- GeSi3O8 (space group Immm), under biaxial strain of +3% in the (010) plane: optB88-vdW electron band mass 0.37 m_e
- Ti4CN3 (space group Cmmm), +3.6% uniaxial strain along [001], other dimensions held: GGA-PBE N(E) within ~0.2 eV of EF 0.402 states/eV per atom, E(ε) − E(0) 18.91 meV atom⁻¹, σ_uniaxial (tensile > 0) 16.83 GPa
- VNbO4 (space group Cmmm): r²SCAN+rVV10 N(E) within ~0.2 eV of EF 0.403 states/eV per atom, spin polarization near the Fermi level 89.12 %, maximum local spin moment 1.697 Bohr magnetons
- YGa3 (space group Pm-3m): rSCAN (remark: doubtful: it includes the strain energy of another functional's geometry) formation enthalpy -0.57 eV/atom
- SrNiGa3 (space group Cmcm): GGA-PBE a 6.311 Å, unit-cell edge length b 10.28 Å, unit cell dimension c 6.029 Å
- Ni8GeSi7 (space group Pm), (100) biaxial strain, ε∥ = +2%, ε⊥ = 0: GGA-PBEsol calculated energy gap 0.00 eV
- Cs2Ge2Br3I3 (space group Cm), -3.6% biaxial strain in the (001) plane: GGA-PBEsol strain component in the direction normal to (001) 1.222 %
- KNaMn2F7 (space group Imma): r²SCAN magnetic moment per atom 0.82 μ_B/atom
- Y4PSe3 (space group Pm-3m), on the lattice of Y4PTe3: LDA (remark: doubtful) N(E) within ~0.2 eV of EF 0.534 states/eV per atom
- Fe4Co (space group Fmmm), -1% [010] uniaxial strain: MACE-MPA-0 (machine-learned potential) E(ε) − E(0) 1.015 meV atom⁻¹, σ_uniaxial (tensile > 0) -2.760 GPa
- La2VMoN4 (space group P-6m2): GGA-PBEsol calculated energy gap 0.00 eV
- rutile NiF2 (space group P42/mnm), under biaxial strain of -1.2% in the (001) plane: LAK maximum local spin moment 1.757 Bohr magnetons; vs experiment: unstrained NiF2 (rutile, P42/mnm): ordered moment = 1.99 μB (powder, for Ni, neutron diffraction)
- PdPtCo2O4 (space group C2/m): RPBE (remark: doubtful: it includes the strain energy of another functional's geometry) formation enthalpy -0.67 eV/atom
- V3Mn3Sn2 (space group Pm): revPBE (remark: doubtful) N(E) within ~0.2 eV of EF 0.714 states/eV per atom, spin polarization near the Fermi level 9.29 %, maximum local spin moment 1.914 Bohr magnetons
- Al2O3 (space group R3m), P = 7.5 GPa: rigid-ion Morse (force field) mean atomic volume 8.5 Å3/atom; vs experiment: Al2O3 (R-3c) at ambient pressure: volume = 8.50 Å³/atom (diffraction)
- AlB5N3P3 (space group Amm2): r²SCAN+rVV10 formation enthalpy -0.20 eV/atom